First-principles data

* W2GeSi3 (Fdd2), tin substituting for silicon (Sn_Si) (next to 3 Ge, 2 Si and 5 W), 1 in every 12 substituted: LDA lattice parameter along the a axis 6.488 angstrom, length of lattice vector b 6.491 angstrom, lattice constant c 15.92 angstrom, mean dopant–neighbour distance over the 10 closest atoms 2.719 angstrom, relative change in volume per atom 2.692 %
* V2HfMoO8 (Cmmm): PBE lattice parameter along the a axis 6.627 angstrom, length of lattice vector b 6.652 angstrom, lattice constant c 6.043 angstrom
* ZrN (P63/mmc): PBEsol lattice parameter along the a axis 3.167 angstrom, lattice constant c 5.647 angstrom, density 7.127 g/cc, mean NN distance 2.310 angstrom, minimum atomic pair distance r_min 2.310 angstrom; vs experimental value: ZrN (fcc, Fm-3m): density = 7.09 g/cm³
* TaNbC2 (C2/m): PBE lattice parameter along the a axis 10.51 angstrom, length of lattice vector b 3.166 angstrom, lattice constant c 8.943 angstrom, density 11.03 g/cc, mean NN distance 2.224 angstrom, lattice parameter β (conventional cell) 115.2 °
* breithauptite (NiSb) (P6_3/mmc): PBEsol lattice parameter along the a axis 3.914 angstrom, lattice constant c 5.078 angstrom, density 8.896 g/cc, mean NN distance 2.565 angstrom, minimum atomic pair distance r_min 2.539 angstrom; vs experimental value: a = 3.94, c = 5.14 Å (NiAs type), density = 8.74 g/cm³ (hexagonal, 298 K)
* TiCrN2 (P4/mmm): PBEsol lattice parameter along the a axis 2.940 angstrom, lattice constant c 4.132 angstrom
* AuCu2Bi3 (P-3m1), lithium substituting for copper (Li_Cu) (next to 2 Au and 6 Bi), 8.33% Li doping: PBEsol lattice parameter along the a axis 4.426 angstrom, lattice constant c 15.72 angstrom, mean dopant–neighbour distance over the 8 closest atoms 2.824 angstrom, relative change in volume per atom 0.200 %
* Ga3Al3P4Sb2 (Pmm2): PBEsol lattice parameter along the a axis 4.011 angstrom, length of lattice vector b 12.05 angstrom, lattice constant c 5.669 angstrom
* Ba2SnTiO6 (Fm-3m), niobium substituting for titanium (Nb_Ti), 1 in every 4 substituted: PBE lattice parameter along the a axis 8.259 angstrom, mean dopant–neighbour distance over the 6 closest atoms 1.996 angstrom, relative change in volume per atom 2.477 %
* CdSnS2 (R3m): PBE+D3(BJ) lattice parameter along the a axis 4.064 angstrom, lattice constant c 22.55 angstrom, density 4.561 g/cc, mean NN distance 2.547 angstrom, average interlayer distance d 7.516 angstrom
* LiPd4AgAl2 (R-3m), Ni substituting for Ag, 1 in 4: PBEsol lattice parameter along the a axis 4.268 angstrom, lattice constant c 21.03 angstrom, mean dopant–neighbour distance over the 14 closest atoms 2.771 angstrom, relative change in volume per atom -1.502 %
* In2TeSe (Cm): r2SCAN+D3(BJ) lattice parameter along the a axis 17.59 angstrom, length of lattice vector b 4.182 angstrom, lattice constant c 7.191 angstrom, density 5.509 g/cc, mean NN distance 2.701 angstrom, lattice parameter β (conventional cell) 96.02 °
* dhcp Co (P63/mmc): PBE lattice parameter along the a axis 2.488 angstrom, lattice constant c 8.079 angstrom, density 9.034 g/cc, mean NN distance 2.479 angstrom, minimum atomic pair distance r_min 2.479 angstrom; vs experimental value: Co (hexagonal, P63/mmc): density = 8.83 g/cm³
* InGaN2 (Pmc2_1): PBEsol lattice parameter along the a axis 3.339 angstrom, length of lattice vector b 5.844 angstrom, lattice constant c 5.451 angstrom, density 6.637 g/cc, mean NN distance 1.998 angstrom, minimum atomic pair distance r_min 1.940 angstrom
* W, (001)-cut slab, film thickness ~14 Å: LDA lattice parameter along the a axis 3.143 angstrom, mean NN distance 2.665 angstrom, out-of-plane distance between the outermost atoms 12.16 angstrom
* tetragonal YPO4: r2SCAN lattice parameter along the a axis 6.904 angstrom, lattice constant c 6.026 angstrom, density 4.253 g/cc, mean NN distance 1.670 angstrom, minimum atomic pair distance r_min 1.541 angstrom; vs experimental value: a = 6.878, c = 6.036 Å (xenotime), density = 4.31 g/cm³
* CsCl-type CoFe, manganese substituting for iron (Mn_Fe), 1 in every 16 substituted: PBE lattice parameter along the a axis 2.849 angstrom, mean dopant–neighbour distance over the 8 closest atoms 2.486 angstrom, relative change in volume per atom 0.316 %
* B20 FeSi: PBEsol lattice parameter along the a axis 4.406 angstrom; vs experimental value: a = 4.489 Å (cubic)
* Al7As4Sb3 (R3m), tellurium substituting for antimony (Te_Sb) (site 1 of 3), 1 in every 9 substituted: PBE lattice parameter along the a axis 4.214 angstrom, lattice constant c 72.02 angstrom, mean dopant–neighbour distance over the 4 closest atoms 2.737 angstrom, relative change in volume per atom 0.243 %
* In2Ga6As5N3 (Pm): r2SCAN lattice parameter along the a axis 6.274 angstrom, length of lattice vector b 3.726 angstrom, lattice constant c 12.96 angstrom, density 5.836 g/cc, mean NN distance 2.158 angstrom, lattice parameter β (conventional cell) 90.16 °
* Cu (Fm-3m): PBE lattice parameter along the a axis 3.633 angstrom; vs experimental value: a = 3.608 Å (fcc, polycrystal, electrodeposited, 99.8% pure)
* GaAl2PAs2 (Imm2): PBE lattice parameter along the a axis 4.003 angstrom, length of lattice vector b 12.00 angstrom, lattice constant c 5.657 angstrom
* PdAu2Ag (P2/m): PBEsol lattice parameter along the a axis 4.872 angstrom, length of lattice vector b 2.870 angstrom, lattice constant c 4.888 angstrom, lattice parameter β (conventional cell) 108.5 °
* ZrHf3O8 (P-4m2), niobium substituting for hafnium (Nb_Hf) (site 1 of 2), 1 in every 6 substituted: PBE lattice parameter along the a axis 4.012 angstrom, lattice constant c 10.57 angstrom, mean dopant–neighbour distance over the 6 closest atoms 2.066 angstrom, relative change in volume per atom -0.557 %
* SrGaAl2Si (P-3m1), indium substituting for gallium (In_Ga), 1 in every 8 substituted: r2SCAN lattice parameter along the a axis 4.178 angstrom, lattice constant c 15.54 angstrom, mean dopant–neighbour distance over the 4 closest atoms 2.777 angstrom, relative change in volume per atom 1.124 %
* FeOCl-type TiNBr, sulfur substituting for bromine (S_Br), 12.5% S doping: PBE+D3(BJ) lattice parameter along the a axis 3.320 angstrom, length of lattice vector b 3.926 angstrom, lattice constant c 8.232 angstrom, mean dopant–neighbour distance over the 2 closest atoms 2.418 angstrom, relative change in volume per atom -1.185 %
* Ti2AlN (P63/mmc), Ga substituting for Al, 25% Ga: r2SCAN lattice parameter along the a axis 2.984 angstrom, lattice constant c 13.55 angstrom, mean dopant–neighbour distance over the 12 closest atoms 2.877 angstrom, relative change in volume per atom -0.285 %
* YSc4GaN6 (P2/m), zirconium substituting for scandium (Zr_Sc) (site 1 of 2), 12.5% Zr doping: PBEsol lattice parameter along the a axis 5.538 angstrom, length of lattice vector b 3.185 angstrom, lattice constant c 7.869 angstrom, mean dopant–neighbour distance over the 6 closest atoms 2.222 angstrom, relative change in volume per atom 0.558 %
* In4P3As (R3m), antimony substituting for arsenic (Sb_As), 1 in every 4 substituted: PBE lattice parameter along the a axis 4.264 angstrom, lattice constant c 41.82 angstrom, mean dopant–neighbour distance over the 4 closest atoms 2.763 angstrom, relative change in volume per atom 1.499 %
* Mg2SnSiN4 (C2), Bi substituting for Sn, 1 in 4: PBE lattice parameter along the a axis 10.26 angstrom, length of lattice vector b 4.762 angstrom, lattice constant c 9.385 angstrom, mean dopant–neighbour distance over the 4 closest atoms 2.244 angstrom, relative change in volume per atom 1.801 %
* GaAlSb2 (R3m): PBE lattice parameter along the a axis 4.398 angstrom, lattice constant c 21.54 angstrom
* CePt2Si2 (P4/nmm): PBEsol lattice parameter along the a axis 4.204 angstrom, lattice constant c 9.755 angstrom, density 11.29 g/cc, mean NN distance 2.572 angstrom, minimum atomic pair distance r_min 2.390 angstrom; vs experimental value: a = 4.25, c = 9.8 Å (powder)